At the MPB, on r²SCAN+rVV10 with the gap of HSE06 level, Ag2BaGeS4 (I-42m) (remark: the shortest wavelength that was tried) shows a shortest wavelength at which a waveguide's dispersion is anomalous of 839 nm.
At the r²SCAN level, Y2OS2 (P2_1/c) shows a density of 4.43 g/cm³, an energy above competing phases of 12 meV/atom and a cohesive energy of 6.34 eV/atom.
At the r²SCAN+rVV10 level, Lu4Zr3O12 (P-1) shows a density of 8.02 g/cm³, an energy above competing phases of -22 meV/atom and a cohesive energy of 7.56 eV/atom.
According to Boltzmann equation in the hybrid HSE06, InMg2SbN4 (Pmn2_1) has a share of the lattice thermal conductivity that is tunnelling between modes at 300 K by the Boltzmann equation in HSE06 of 0.22 %, a ratio of the best direction's lattice thermal conductivity to the worst's at 300 K by the Boltzmann equation in HSE06 of 1.60, a lattice thermal conductivity in its worst direction at 300 K by the Boltzmann equation in HSE06 of 39.13 W/(m K), a mean width of the phonons, as a share of their frequency, in HSE06 at 300 K of 0.4 % and a mean lattice thermal conductivity in HSE06 at 300 K of 50.53 W/(m K).
According to r²SCAN+rVV10, YInSe3 (Pnma) has a volume of 23.9 Å³/atom.
At the r²SCAN level, lithium monophosphide(100) (P2_1/c) shows a surface energy of 0.29 J/m2.
According to r²SCAN, CuInTeS (Cc) has a density of 5.53 g/cm³, an energy above competing phases of 26 meV/atom and a cohesive energy of 3.35 eV/atom.
At the r²SCAN level, the (40-1) surface of Sc4ZrO (C2/c) shows a surface energy of 1.51 J/m2.
As measured, BeO (wurtzite, P63mc) has a band gap of 10.6 eV. At the DD-RSH-CAM level, beta-beryllium monoxide shows a calculated band gap of 11.34 eV.
According to perturbation theory (r²SCAN), Au3Lu3Sb4 (I-43d) has an electronic permittivity, as AMSET was given it of 23.7.
According to HSEsol, spinel In5CuS8 has a formation energy of -0.69 eV/atom.
According to r²SCAN, CaInO4B (Pnma) (remark: without LO-TO splitting) has a highest zone-center phonon frequency of 1366 cm-1.
At the r²SCAN, of the electrons alone, at long wavelengths level, Hf3GeO8 (I-42m) shows a refractive index of 2.126 and a birefringence of 0.078.
At the r²SCAN+rVV10 level, Zn2CdMgS4 (I-42m) shows a net magnetic moment of 0.00 μB/atom.
At the r²SCAN+U level, MnAsO4·H2O (C2/c) shows a density of 3.66 g/cm³ and an energy above competing phases of -27 meV/atom.
At the HSE06 level, Ga4HgAs4S (R3m) shows a least vertical distance from the electrons' band to the next, near its edge, in HSE06, up to 5 eV of 0.56 eV.